How well do first-principles methods describe Sr4Sn2Se9 (Pbam)?

### Volume
| source | value | notes |
|---|---|---|
| experiment | 27.64 Å³/atom | 293 K, diffraction |
| r2SCAN+rVV10 | 27.73 Å³/atom | calculated |

### Density
| source | value | notes |
|---|---|---|
| experiment | 5.2 g/cm³ | orthorhombic, 200 K, calculated from X-ray cell |
| r2SCAN+rVV10 | 5.18 g/cm³ | calculated |